When silicon at the gallium position (Si_Ga) in GaSb-I (1-in-16 replacement) is calculated with DFT-PBEsol, the lattice constant a is 6.129 Å, the mean dopant-site bond length (CN = 4) is 2.628 Å and the relative variation of the volume per atom is 0.729 %.

When Pt3PdSi4 (No. 6) is calculated with DFT-PBEsol, the lattice constant a is 5.558 Å, the cell length b is 3.578 Å and the unit-cell edge length c is 5.955 Å.

Experimentally, KNaTe (Pnma) has a = 8.521, b = 5.134, c = 9.265 Å (diffraction, on the paper's own axes). We ran DFT-r2SCAN on KNaTe (No. 62) and found that its lattice constant a is 8.566 Å, its cell length b is 5.148 Å, its unit-cell edge length c is 9.223 Å, its mass density is 3.098 g/cm^3, its average nearest-neighbor distance is 3.264 Å and its min. internuclear distance is 3.125 Å.

We ran DFT-PBE on magnesium at the lithium position (Mg_Li) in LiBC (No. 194) (1-in-18 replacement) and found that its lattice constant a is 2.758 Å, its unit-cell edge length c is 7.072 Å, its mean dopant-site bond length (CN = 12) is 2.380 Å and its relative variation of the volume per atom is 0.408 %.

We ran DFT-PBEsol on Ni2GeSi (Pmn21) and found that its lattice constant a is 3.372 Å, its cell length b is 5.251 Å, its unit-cell edge length c is 5.634 Å, its mass density is 7.262 g/cm^3, its average nearest-neighbor distance is 2.295 Å and its min. internuclear distance is 2.256 Å.

We ran DFT-PBEsol on Sn4S4SeTe3 (No. 8) and found that its lattice constant a is 12.88 Å, its cell length b is 8.147 Å and its unit-cell edge length c is 7.366 Å.

We ran DFT-PBEsol on O substituting for N in Zr4C3N (R-3m) (1 in 4) and found that its lattice constant a is 3.291 Å, its unit-cell edge length c is 32.12 Å, its mean dopant-site bond length (CN = 6) is 2.375 Å and its relative variation of the volume per atom is 0.100 %.

When SnSiO4 (C2) is calculated with DFT-PBE, the lattice constant a is 9.142 Å, the cell length b is 5.272 Å, the unit-cell edge length c is 9.176 Å, the mass density is 3.167 g/cm^3, the average nearest-neighbor distance is 1.768 Å and the conventional unit cell angle β is 91.69 degrees.

We ran DFT-r2SCAN on Co substituting for Pd in PtPdSi2 (Pmn21) (12.5% Co) and found that its lattice constant a is 3.549 Å, its cell length b is 5.538 Å, its unit-cell edge length c is 5.994 Å, its mean dopant-site bond length (CN = 10) is 2.583 Å and its relative variation of the volume per atom is -1.457 %.

Experiment gives Si (Cmcm) a = 3.818, b = 10.692, c = 12.637 Å (powder X-ray diffraction, on the paper's own axes) and a density of 2.163 g/cm³ (Si24). We ran DFT-PBE on open-framework Si (Si24) and found that its lattice constant a is 3.857 Å, its cell length b is 10.76 Å, its unit-cell edge length c is 12.76 Å, its mass density is 2.113 g/cm^3, its average nearest-neighbor distance is 2.356 Å and its closest contact distance among atoms other than hydrogen is 2.351 Å.

When a (111) thin film of SrH2 (approximately 10 Å thick) is calculated with DFT-PBE, the lattice constant a is 4.151 Å and the vertical height h between the lowest and highest atoms is 8.407 Å.

We ran DFT-r2SCAN on AuSn2In2 (No. 21) and found that its lattice constant a is 6.583 Å, its cell length b is 11.84 Å and its unit-cell edge length c is 6.428 Å.

We ran DFT-PBE on a freestanding sheet of FeS and found that its lattice constant a is 3.601 Å, its average nearest-neighbor distance is 2.180 Å, its vertical height h between the lowest and highest atoms is 2.456 Å and its average distance between Fe and its 4 nearest neighbours is 2.180 Å.

Experimentally, HfO2 (P21/c) has a = 5.117, b = 5.175, c = 5.291 Å (on the paper's own axes). When monoclinic HfO2 (No. 14) is calculated with DFT-PBE, the lattice constant a is 5.161 Å, the cell length b is 5.212 Å and the unit-cell edge length c is 5.352 Å.

We ran DFT-PBE on TiCo2Be (Fm-3m) and found that its lattice constant a is 5.580 Å, its mass density is 6.680 g/cm^3, its average nearest-neighbor distance is 2.416 Å and its min. internuclear distance is 2.416 Å.

When Pb2SSe (No. 166) is calculated with DFT-PBEsol, the lattice constant a is 4.244 Å and the unit-cell edge length c is 20.79 Å.

We ran DFT-PBEsol on CeNi2GaAs (No. 42) and found that its lattice constant a is 5.748 Å, its cell length b is 5.752 Å, its unit-cell edge length c is 9.702 Å, its mass density is 8.328 g/cm^3, its average nearest-neighbor distance is 2.498 Å and its average distance between As and its 5 nearest neighbours is 2.374 Å.

We ran DFT-PBEsol on Ge2TiSiN4O2 (No. 1) and found that its lattice constant a is 5.150 Å, its cell length b is 5.532 Å and its unit-cell edge length c is 5.533 Å.

When TiGe3O8 (No. 12) is calculated with DFT-PBEsol, the lattice constant a is 8.949 Å, the cell length b is 5.834 Å, the unit-cell edge length c is 4.477 Å and the conventional unit cell angle β is 90.20 degrees.

In the lab, ZnO (F-43m) shows a = 4.47 Å (zinc-blende). In the lab, ZnO (zincite, P63mc) shows a density of 5.7 g/cm³. We ran DFT-PBE on ZnO (F-43m) and found that its lattice constant a is 4.618 Å, its mass density is 5.488 g/cm^3, its average nearest-neighbor distance is 2.000 Å and its average distance between Zn and its 4 nearest neighbours is 2.000 Å.

When Mg5Zn2O7 (No. 139) is calculated with DFT-PBE, the lattice constant a is 3.025 Å and the unit-cell edge length c is 29.89 Å.

When CoNiCuAl3 (C2) is calculated with DFT-PBEsol, the lattice constant a is 4.091 Å, the cell length b is 12.32 Å and the unit-cell edge length c is 2.841 Å.

When SnSi2Ge3 (No. 8) is calculated with DFT-PBEsol, the lattice constant a is 7.023 Å, the cell length b is 12.14 Å and the unit-cell edge length c is 4.048 Å.

When C substituting for N in Al2NP (R-3m) (1 in 7) is calculated with DFT-r2SCAN, the lattice constant a is 3.136 Å, the unit-cell edge length c is 16.59 Å, the mean dopant-site bond length (CN = 6) is 2.109 Å and the relative variation of the volume per atom is -0.147 %.

We ran PBE+D3(BJ) on Zr2AlAsTe2 (P-4m2) and found that its lattice constant a is 3.824 Å and its unit-cell edge length c is 8.663 Å.

When Ga substituting for Al (next to 8 Al and 4 Cu) in Al2Cu (Cmcm) (1 in 24) is calculated with DFT-PBEsol, the lattice constant a is 3.773 Å, the cell length b is 11.69 Å, the unit-cell edge length c is 3.875 Å, the mean dopant-site bond length (CN = 12) is 2.747 Å and the relative variation of the volume per atom is 0.049 %.

When Sb substituting for Ge (next to 4 Si) in Ge2Si (I-4m2) (25% Sb) is calculated with DFT-r2SCAN, the lattice constant a is 4.079 Å, the unit-cell edge length c is 17.29 Å, the mean dopant-site bond length (CN = 4) is 2.621 Å and the relative variation of the volume per atom is 10.06 %.

We ran DFT-r2SCAN on Hf3ZrN4 (No. 123) and found that its lattice constant a is 3.201 Å and its unit-cell edge length c is 9.075 Å.

We ran DFT-PBEsol on CoNiSi2 (No. 4) and found that its lattice constant a is 4.413 Å, its cell length b is 4.419 Å, its unit-cell edge length c is 4.422 Å, its mass density is 6.693 g/cm^3, its average nearest-neighbor distance is 2.317 Å and its conventional unit cell angle β is 90.24 degrees.

When Zn substituting for Ag in L12 AgPt3 (Pm-3m) (1 in 8) is calculated with DFT-PBE, the lattice constant a is 3.988 Å, the mean dopant-site bond length (CN = 12) is 2.785 Å and the relative variation of the volume per atom is -0.611 %.

We ran DFT-r2SCAN on CsCl-type KCl and found that its lattice constant a is 3.769 Å.

When nitrogen at the oxygen position (N_O) (site 3 of 6) in MgZnO2 (No. 6) (1-in-12 replacement) is calculated with DFT-PBEsol, the lattice constant a is 5.216 Å, the cell length b is 3.004 Å, the unit-cell edge length c is 7.356 Å, the mean dopant-site bond length (CN = 6) is 2.113 Å and the relative variation of the volume per atom is 0.634 %.